Calculated properties

orthorhombic YLu₂Sc₃Pd₆ (Immm); HSE06; volume per atom: 19 Å³ per atom
CsPbI3 (Cmcm); LDA; volume per atom: 42 Å³ per atom; vs observed: CsPbI3 (Pnma): volume = 44.39 Å³/atom (293 K, diffraction)
rhombohedral PdRuF₆ (R3̄); PBEsol; volume per atom: 13 Å³ per atom
monoclinic Fe₈Ni₂InGa₃ (Pm); PBEsol; volume per atom: 12 Å³ per atom
V6Mo (C2/m); r2SCAN; volume per atom: 14 Å³ per atom
tetragonal Sc₂Ge (P4/nmm); MACE-MPA-0 (machine-learned potential); volume per atom: 21 Å³ per atom
tetragonal Hf₃ZrTi₂Ni₂ (I4mm); PET-OMat-S (machine-learned potential); volume per atom: 18 Å³ per atom
hexagonal Nb₃Pd₂Al₃ (P6̄2m); HSE06; volume per atom: 17 Å³ per atom
Ag7Au2Cu (Pm); PBEsol; volume per atom: 16 Å³ per atom
K2Ag2ZrTe4 (C222); BLYP; volume per atom: 38 Å³ per atom
orthorhombic Sc₄SbP₂S (Cmmm); PBEsol; volume per atom: 19 Å³ per atom
triclinic MgCdZn₄S₂Se₄ (P1); r2SCAN; volume per atom: 23 Å³ per atom
orthorhombic Ti₂FeIr₂PdZnGa (I2₁2₁2₁); MACE-MPA-0 (machine-learned potential); volume per atom: 14 Å³ per atom
monoclinic Na₃Ag₂AuC₆ (C2/m); r2SCAN+rVV10; volume per atom: 18 Å³ per atom
monoclinic AgInSn (P2/m); PBEsol; volume per atom: 22 Å³ per atom
tetragonal SmTiGe (I4/mmm); PET-OMat-S (machine-learned potential); volume per atom: 22 Å³ per atom; vs observed: volume = 21.49 Å³/atom (diffraction)
Ba2SrIn2As2P2 (Cm); r2SCAN; volume per atom: 29 Å³ per atom
cubic MnSnNi₆ (Fm3̄m); PBEsol; volume per atom: 12 Å³ per atom
Fe4RuCoAl6 (Cmmm); PBEsol; volume per atom: 12 Å³ per atom
tetragonal HfZr₅Ru₄ (P4/mmm); MACE-MPA-0 (machine-learned potential); volume per atom: 19 Å³ per atom
monoclinic Mg₆STe₃Se₂ (C2/m); r2SCAN; volume per atom: 23 Å³ per atom
orthorhombic CsBr₃ (Pnma); PET-OMat-S+D3(BJ) (machine-learned potential); volume per atom: 39 Å³ per atom
NaLi2Ca6N3Se3 (C2/m); PBEsol (remark: doubtful: it relaxed to a cell whose proportions differ from the given one's by over 8%); volume per atom: 19 Å³ per atom
tetragonal Sr₅TeSe₄ (I4/mmm); HSE06; volume per atom: 32 Å³ per atom
orthorhombic In₄Te₃S (Fmm2); r2SCAN; volume per atom: 32 Å³ per atom
orthorhombic Ba₃TaN₃ (Cmcm); r2SCAN; volume per atom: 23 Å³ per atom
Hf2GaSi2 (C2/m); PBEsol; volume per atom: 16 Å³ per atom
monoclinic Ni₇Cu₃ (C2/m); r2SCAN; volume per atom: 11 Å³ per atom
rhombohedral Ta₂WB₆ (R3̄m); MACE-MPA-0 (machine-learned potential); volume per atom: 9 Å³ per atom
Cu2GaAlS4 (Fmm2); SevenNet-0 (machine-learned potential); volume per atom: 19 Å³ per atom
AgAuIn4 (I422); r2SCAN; volume per atom: 22 Å³ per atom
Hg3CdS2Te2 (Cm); PBEsol; volume per atom: 30 Å³ per atom